Computed values

| compound | space group | case | observed | functional | remark | result |
|---|---|---|---|---|---|---|
| CuAl2S4 | Fd-3m | neutral Cu monovacancy (VCu) | - | DFT-r2SCAN | - | total magnetic moment change ΔM upon vacancy formation 0.08 μ_B |
| Fe5Ga3 | Cmmm | - | - | r2SCAN, for its lowest face | - | surface energy γ 1.52 J m⁻²; work function 4.65 eV |
| TbNb6Sn6 | P6/mmm | - | volume 21.12 Å³/atom (293 K, diffraction) | DFT-r2SCAN | - | V/N 21 Å³ per atom |
| Zr3Cd4 | I4/mmm | (001) surface | - | DFT-r2SCAN | - | r2SCAN-calculated fluorine adsorption energy ΔE_F -0.814 eV |
| Gd2HgO4 | P-3m1 | - | - | DFT-r2SCAN | - | largest atomic magnetic moment 6.84 μ_B; magnetisation μ0M 0.00 T; energy advantage of parallel spin alignment over the best alternative arrangement -3 meV per magnetic atom |
| Sm5Ga2Te2 | Cmce | - | - | DFT-r2SCAN | - | compression modulus 61 GPa |
| strontium gallate | P21/c | - | - | DFT-r2SCAN | - | magnetization M 0.0 μB per atom |
| In5Bi3 | I4/mcm | - | - | RPBE | +0.42 eV on another face | E_ads of COOH (RPBE) 0.16 eV |
| Ag2SiSe2S | Cmc21 | - | - | r2SCAN+rVV10 | - | modulus of elasticity in shear 13 GPa; elastic modulus 36 GPa |
| LaPt2Si2 | I4/mmm | - | - | DFT-r2SCAN | - | modulus of elasticity in shear 42 GPa; elastic modulus 114 GPa |
| orthorhombic perovskite yttrium scandate | - | - | - | r2SCAN+rVV10 | - | E_form -3.9 eV atom⁻¹ |
| ordered Ba0.25Sr0.75O | Pm-3m | Li on the Sr site (LiSr) | - | the study of a defect (r2SCAN, against HSE06's band edges, with one trapped carrier's self-interaction removed) | - | defect formation energy at mid-gap under the most favorable growth conditions 0.09 eV; defect formation energy at mid-gap on the lowest-energy site under the most favorable growth conditions 0.09 eV |
| Bi2OS2 | C2/m | - | - | r2SCAN+D4 | - | E_form -0.7 eV atom⁻¹ |
| SrMg5Ge2 | Immm | - | - | DFT-r2SCAN | - | magnetization M 0.0 μB per atom |
| Ni16Sn15GeO48 | R3 | - | - | r2SCAN+U | - | compression modulus 184 GPa |
| MnFe7 | I4/mmm | - | - | DFT-r2SCAN | - | minimum anti-site pair energy -0.28 eV |